Calculated properties

Task: estimate the r²SCAN result for B4P2AsSb (Cm).
Answer: unit-cell edge length a 11.18 Å, b-axis lattice constant 3.370 Å and c-axis lattice parameter 5.869 Å

Q: What does r²SCAN give for Pb substituting for In in LaInPo2 (Amm2) (1 in 6)?
A: The unit-cell edge length a is 4.807 Å, the b-axis lattice constant is 4.552 Å, the c-axis lattice parameter is 12.43 Å, the average distance from the dopant site to its 7 nearest neighbors is 3.327 Å and the volume change per atom is 0.623 %.

Task: estimate the PBEsol+D3 result for ordered AlAs0.6P0.2Sb0.2 (Cm) (remark: doubtful).
Answer: average electron effective mass 0.31 m_0

Task: estimate the LDA result for YZr4N4 (I4/m).
Answer: electronic DOS in a window of about ±0.4 eV centered on the Fermi energy 0.345 states/eV per atom

Task: estimate the r2SCAN+D3(BJ) result for Sn_S (site 8 of 8) in zinc monosulfide (ZnS) (P3m1) (1 out of 24).
Answer: total spin magnetic moment of the cell 2 μ_B and max. atomic spin moment m_s 0.371 μ_B

Task: estimate the PBEsol result for the (0 1 0) surface plane of Ag2CaF8Zn (C2/m) (film thickness 6.9 Å).
Answer: electron affinity 7.59 eV

Task: estimate the MACE-MPA-0+D3(BJ) (machine-learned potential) result for ordered Sc2Se1.5Te1.25S0.25 (Pm).
Answer: V/N 25.0 Å^3/atom

Task: estimate the PBEsol result for V_Cs^{0} (5-fold site) in Cs3MnO3 (P1) (pure-element reservoirs, 28-atom supercell).
Answer: formation energy 0.74 eV

Q: What does AM05 give for a neutral Sb vacancy (site 1 of 6) in In3Ga5Sb8 (Pmm2) (32-atom cell, from the pure elements) (remark: doubtful: it includes the strain energy of another functional's geometry)?
A: The formation energy is 2.76 eV.

Q: What does r²SCAN give for the (1 0 0) surface plane of Cu2RhSc (I4/mmm) (film thickness 5.5 Å)?
A: The WF is 4.13 eV.

Q: What does PBEsol give for Zr_Hf in CHfRu3 (Pm-3m) (1 out of 8)?
A: The electronic DOS in a window of about ±0.4 eV centered on the Fermi energy is 0.322 states/eV per atom.

Task: estimate the HSE06 result for the (100) surface of CaMnFeGe2 (I-4m2) (7.7 Å film).
Answer: net spin moment 1.17 μ_B/atom

Task: estimate the PBEsol result for CuLaPdSn2 (P21/m).
Answer: Debye characteristic temperature from elastic data 225.2 K

Q: What does HSE12s give for the (11-20) surface plane of Fe2NiPt (R-3m) (film thickness 7.8 Å)?
A: The electronic DOS in a window of about ±0.2 eV centered on the Fermi energy is 0.244 states/eV per atom, the near-E_F spin polarization is -13.74 % and the max. atomic spin moment m_s is 3.506 μ_B.

Q: What does r²SCAN give for Al3Nb2Pt3 (Pmmn)?
A: The Debye characteristic temperature from elastic data is 355.0 K.

Q: What does r2SCAN+rVV10 give for the (100) surface of Sc3SnO (P4/mbm) (9.2 Å film)?
A: The electronic DOS in a window of about ±0.2 eV centered on the Fermi energy is 1.086 states/eV per atom.

Q: What does r²SCAN give for Au5Pt (Cmmm)?
A: The electronic DOS in a window of about ±0.2 eV centered on the Fermi energy is 0.289 states/eV per atom.

Task: estimate the HISS result for the (0 0 1) surface plane of CuPd3Zn (Cmcm) (film thickness 4.0 Å).
Answer: WF 5.00 eV

Task: estimate the HSE06 result for the (1 1 0) surface plane of La4Se5Y (I4/mmm) (film thickness 11.9 Å).
Answer: electronic DOS in a window of about ±0.2 eV centered on the Fermi energy 0.515 states/eV per atom

Q: What does PBEsol give for F_i^{0} in B2PSb (R3m) (cell size N_atoms = 32) (remark: doubtful: the moment doesn't fit the electron count, so bands are partly filled on this k-mesh)?
A: The total spin magnetic moment of the cell is 0.556 μ_B and the max. atomic spin moment m_s is 0.047 μ_B.

Q: What does optB88-vdW give for Al4Ge2La2Ni (I4/mmm)?
A: The electronic DOS in a window of about ±0.4 eV centered on the Fermi energy is 0.472 states/eV per atom.

Task: estimate the r2SCAN+D3(BJ) result for Cl substituting for Se in skippenite (Bi2Se2Te) (R-3m) (1 in 14).
Answer: computed largest eigenvalue gap in the neighborhood of the Fermi level 1.092 eV and computed occupied-unoccupied gap 0.000 eV
As measured, undoped Bi2Se2Te (alloy, R-3m) has a band gap of 0.25 eV (ARPES at 10-80 K).

Task: estimate the r²SCAN result for Sn_Ti^{0} in a sheet of S6SnTiZr (cell size N_atoms = 36) (remark: doubtful).
Answer: ionization energy 6.87 eV

Q: What does TASK give for Ba2Cu2Se5U (C2/m)?
A: The max. atomic spin moment m_s is 2.262 μ_B.